rock-salt LiBr (Fm-3m), at 1.5 GPa | HSE06@PBE | theoretical E_gap 6.4 eV [expt.: LiBr (Fm-3m) at ambient pressure: optical gap = 7.2 eV (lowest absorption peak)]
gallium antimonide (GaSb) | HSE06 hybrid DFT | theoretical E_gap 0.7 eV [expt.: band gap = 0.67 eV]
titanium aluminum indium carbide (Ti6AlInC2) (#51), (100) plane strained biaxially by +1.5% | DFT-LDA | theoretical E_gap 0.0 eV
vanadium zinc lead carbide (V4ZnPbC2) (#187), in the Ti4ZnPbC2 lattice | DFT (PBEsol) | theoretical E_gap 0.0 eV
scandium indium nitride (Sc5In2N7) (#12), (001)-plane biaxial strain: -2.25%, cell clamped out of plane | PW91 | theoretical E_gap 0.8 eV
Cd5ZnS5Se (#156) | HSE06@PBE | theoretical E_gap 1.7 eV
MgLaLuO4 (I4mm) | DFT (PBE) | theoretical E_gap 3.0 eV
GeSi9 (R3m) | rev-vdW-DF2 | theoretical E_gap 0.7 eV